HSE06 gives UBi2 in P4/nmm (remark: not the ground state) a calculated band gap of 0.00 eV. In experiments on UBi2 (P4/nmm), the band gap is 0 eV (a metal, no gap).

GW (G0W0@r²SCAN) predicts that Rb2SBr4 in I4/mmm (+3% shear strain between [100] and [001]) has a calculated band gap of 4.36 eV.

r²SCAN+rVV10 gives SrCuSb in P63/mmc (on the lattice of CaCuSb) a calculated band gap of 0.00 eV.

PBEsol gives Pb5HgSe6 in C2/m (remark: doubtful: the gap is so narrow that the bands may be crossed or inverted) a calculated band gap of 0.05 eV.

LDA gives MnP-type MoAs in Pnma (-1% biaxial strain in the (001) plane) a calculated band gap of 0.00 eV.

r²SCAN+rVV10 predicts that NbAlN in P4/nmm has a calculated band gap of 0.00 eV.

rVV10 predicts that monoclinic Rb2TeBr2Cl2I2 in C2/m, no. 12 (-3% uniaxial strain along [010]) has a calculated band gap of 1.89 eV.

r2SCAN predicts that cubic InZrN2 in Fd-3m, no. 227 has a calculated band gap of 0.00 eV.

HSE12s+SOC gives tetragonal IrPtNi2Al4 in I4mm, no. 107 a calculated band gap of 0.00 eV.

OFR2 predicts that triclinic Pb5GeO8 in P-1, no. 2 (+2% biaxial strain in the (001) plane, other dimensions held) has a calculated band gap of 2.25 eV.

HSE06 predicts that trigonal RuPt6Ag3 in P3m1, no. 156 (on the lattice of RuCo6Ag3) has a calculated band gap of 0.00 eV.

PBEsol+SOC gives monoclinic MnCo2Pt5Ni2 in P2/m, no. 10 a calculated band gap of 0.00 eV.

r²SCAN-L gives rhombohedral Ru3Ge4 in R-3m, no. 166 a calculated band gap of 0.00 eV.

HSE06 gives Ba3Au2Zn2P4 in P-3m1 (-3% biaxial strain in the (0001) plane) a calculated band gap of 0.00 eV.

HSE06 gives rhombohedral SrAl2TiO6 in R32, no. 155 a calculated band gap of 3.04 eV.

HSE06 predicts that CaAgBi in P63mc (at 6 GPa) has a calculated band gap of 0.15 eV.